Computed values

Compound & Symmetry & Case & measured & Method & Volume [Å³/atom] \\
\hline
Ga2AlAs3 & Imm2 & +3% uniaxial strain along [010] & - & PET-OMAD-S (machine-learned potential) & 23.1 \\
MoTiSr3O7 & I4mm, tetragonal & +0.8% strain applied along the [100] axis & - & PBEsol & 13.0 \\
NiSb2 & Pnnm & -0.8% biaxial strain in the (010) plane & unstrained NiSb2 (Pnnm): volume = 20.95 Å³/atom (diffraction) & PET-MAD-S 1.6 (machine-learned potential) & 21.0 \\
Sb (antimony) & I41/amd, tetragonal & - & Sb (R-3m): volume = 29.99 Å³/atom (78 K, diffraction) & r2SCAN & 29.1 \\
InPt5As & P4/mmm, tetragonal & - & - & PET-OMat-S (machine-learned potential) & 16.8 \\
L12 Pt3Ti & - & - & volume = 14.80 Å³/atom (diffraction) & PBEsol & 14.8 \\
Ba2ZrTiO6 & P4/mmm & - & - & SevenNet-0 (machine-learned potential) & 14.3 \\
Sn2Ge3SiN8 & Pm, monoclinic & under biaxial strain of +2% in the (001) plane & - & PET-MAD-S 1.6 (machine-learned potential) & 13.6 \\
zinc-blende GaAs & F-43m & +0.8% uniaxial strain along [110] & unstrained GaAs (F-43m): volume = 22.59 Å³/atom (diffraction) & GFN1-xTB (tight binding) & 24.2 \\
Sb2Te3 (antimony telluride) & R-3m, rhombohedral & under biaxial strain of -3% in the (0001) plane & unstrained Sb2Te3 (R-3m): volume = 31.97 Å³/atom (302 K, diffraction) & r2SCAN+rVV10 & 32.0 \\
InGd3P3 & Pnma, orthorhombic & - & - & PBE+U & 24.0 \\
Ni4PrB & P6/mmm, hexagonal & - & - & PBE & 13.0 \\